Calculated properties

At the HSE06 hybrid DFT level, monoclinic Co<sub>2</sub>Pt<sub>2</sub>Ni<sub>3</sub> (C2/m) (uniaxial strain ∥ [010]: +2.4%) (remark: doubtful: it relaxed to a cell whose proportions differ from the given one's by over 8%) shows a volume of 13.1 A^3/atom. According to rev-vdW-DF2, monoclinic NiPS<sub>3</sub> (C2/m) has a volume of 18.1 A^3/atom. According to MACE-MPA-0 (machine-learned potential), monoclinic Pd<sub>5</sub>Sn (C2/m) has a volume of 16.1 A^3/atom. According to PET-MAD-S 1.6 (machine-learned potential), Ti3Sn (Pmmn) (-1% uniaxial strain along [001]) has a volume of 17.9 A^3/atom. At the GGA-PBEsol level, Ca6AlSnO2 (Fm-3m) (+3% biaxial strain in the (001) plane) shows a volume of 22.5 A^3/atom. At the MS-PBEl level, hexagonal Zr<sub>6</sub>CrAs<sub>2</sub> (P-62m) (P = 10 GPa) shows a volume of 18.2 A^3/atom. At the GGA-PBEsol level, Cd3PbSe4 (Pm-3m) shows a volume of 23.8 A^3/atom. At the rev-vdW-DF2 level, monoclinic PbAs (C2/m) shows a volume of 30.4 A^3/atom. At the GGA-PBEsol level, cubic TaCo<sub>2</sub> (Fd-3m) (magnetic moments reversed on every other (001) plane) shows a volume of 12.2 A^3/atom. As measured, TaCo2 (Fd-3m) has a volume of 12.59 Å³/atom (diffraction). At the GGA-PBEsol level, tetragonal ordered PbS<sub>0.4</sub>Se<sub>0.2</sub>Te<sub>0.4</sub> (I4mm) (biaxially strained by +1% in the (110) plane) shows a volume of 30.3 A^3/atom. At the GGA-PBEsol level, Cr2Hf2C3 (R3m) (+2% biaxial strain in the (10-10) plane) shows a volume of 11.5 A^3/atom. According to GGA-PBEsol, hexagonal TiFeAs (P-62m) has a volume of 13.1 A^3/atom. At the SevenNet-0 (machine-learned potential) level, monoclinic ordered Zr<sub>2</sub>In<sub>0.5</sub>Ga<sub>0.5</sub> (C2/m) (remark: doubtful: it relaxed to a cell whose proportions differ from the given one's by over 8%) shows a volume of 21.8 A^3/atom. At the MS2 level, tetragonal TaZnAl<sub>2</sub> (I4/mmm) shows a volume of 15.5 A^3/atom. At the SevenNet-0 (machine-learned potential) level, tetragonal LaCdIn<sub>5</sub> (P4/mmm) shows a volume of 27.5 A^3/atom. At the r2SCAN+rVV10 level, monoclinic AgCuSe<sub>6</sub> (C2/m) shows a volume of 24.4 A^3/atom.